Simulation summary

Crystal, Symmetry, System, Method, Remark, Result, experiment
Rh₇Sn, #225, -, PET-OMat-S (machine-learned potential), without LO-TO splitting, ω_max(Γ) 242 cm^-1, -
Pt₂Ag₅Au₅, #47, -, MS-B86bl, -, electronic DOS in a window of about ±0.4 eV centered on the Fermi energy 0.388 states/eV per atom, -
TiSe2, R3m, -, rVV10, -, atomic volume 23 Å³/atom, TiSe2 (P-3m1): volume = 21.80 Å³/atom (diffraction)
K₄CdZnSn₂, #8, -, PBE0, -, computed band gap 1.0 eV, -
YNi₄B, #191, +0.5% biaxial strain in the (0001) plane, PBEsol, -, electronic DOS in a window of about ±0.4 eV centered on the Fermi energy 0.585 states/eV per atom; total energy per atom referenced to zero strain 0.510 meV atom⁻¹; mean biaxial stress (tension positive) 1.508 GPa, -
Mg2ScWO6, R3, -, PBEsol, -, enthalpy of formation -2.7 eV per atom, -
AuGaCl₄, #82, -, PBEsol, doubtful, harmonic average of the effective mass of holes over crystal directions 4.362 m_e, -
BeCd₄S₅, #160, -, PET-OMat-S (machine-learned potential), -, enthalpy of formation -0.6 eV per atom, -
MgGa, #12, -, HSE12s, -, electronic DOS in a window of about ±0.2 eV centered on the Fermi energy 0.343 states/eV per atom; mean carrier speed at the Fermi energy 11.22 10⁵ m/s, -
Pb₅SnS₃Te₃, #156, -, PBEsol, doubtful: the gap is so narrow that the bands may be inverted, harmonic average of the effective mass of holes over crystal directions 0.141 m_e, -
ordered Ta₀.₂₅Nb₀.₇₅Ni₂, #156, +1% biaxial strain in the (10-10) plane, WC, -, computed band gap 0.0 eV, -
Zr₂Rh, #139, -, BEEF-vdW, -, enthalpy of formation -0.6 eV per atom, -